Simulation summary

[PET-MAD-S 1.6 (machine-learned potential)] Hf2CTe in P63/mmc, hexagonal (remark: without LO-TO splitting): maximum zone-center phonon frequency (no LO-TO splitting) = 545 1/cm
[DFT (PBEsol)] Sb2GaP3 in Immm, orthorhombic (remark: without LO-TO splitting): maximum zone-center phonon frequency (no LO-TO splitting) = 252 1/cm
[PET-OMAD-S (machine-learned potential)] Mg3Be2Se4Te in Imm2, orthorhombic (remark: without LO-TO splitting): maximum zone-center phonon frequency (no LO-TO splitting) = 499 1/cm
[GFN1-xTB (tight binding)] SbGa3P2As2 in Cm (remark: without LO-TO splitting): maximum zone-center phonon frequency (no LO-TO splitting) = 328 1/cm
[EAM (force field)] Co2Pd3Ni2 in R3m (remark: without LO-TO splitting): maximum zone-center phonon frequency (no LO-TO splitting) = 289 1/cm
[DFT-LDA] carbon dioxide phase III (remark: without LO-TO splitting): maximum zone-center phonon frequency (no LO-TO splitting) = 2379 1/cm [experiment: CO2 (alpha-CO2 (cubic), Pa-3): highest zone-centre phonon 2344 cm⁻¹ (film, 65 K, infrared transmission spectroscopy)]
[PET-OMat-S (machine-learned potential)] ScGa3C3 in P63/mmc, hexagonal (remark: without LO-TO splitting): maximum zone-center phonon frequency (no LO-TO splitting) = 658 1/cm
[PET-MAD-S 1.6 (machine-learned potential)] ScInS2 in R-3m (remark: without LO-TO splitting): maximum zone-center phonon frequency (no LO-TO splitting) = 306 1/cm
[GFN1-xTB (tight binding)] B5P2As2Sb in R3m (remark: without LO-TO splitting): maximum zone-center phonon frequency (no LO-TO splitting) = 783 1/cm
[MACE-MPA-0 (machine-learned potential)] Sc2TiAs3 in P-3m1, trigonal (remark: without LO-TO splitting): maximum zone-center phonon frequency (no LO-TO splitting) = 256 1/cm
[PET-OMAD-S (machine-learned potential)] SrPt2AlGe in P4/nmm, tetragonal (remark: without LO-TO splitting): maximum zone-center phonon frequency (no LO-TO splitting) = 292 1/cm
[PET-MAD-S 1.6 (machine-learned potential)] Sr2PdGa3 in P63/mmc, hexagonal (remark: without LO-TO splitting): maximum zone-center phonon frequency (no LO-TO splitting) = 189 1/cm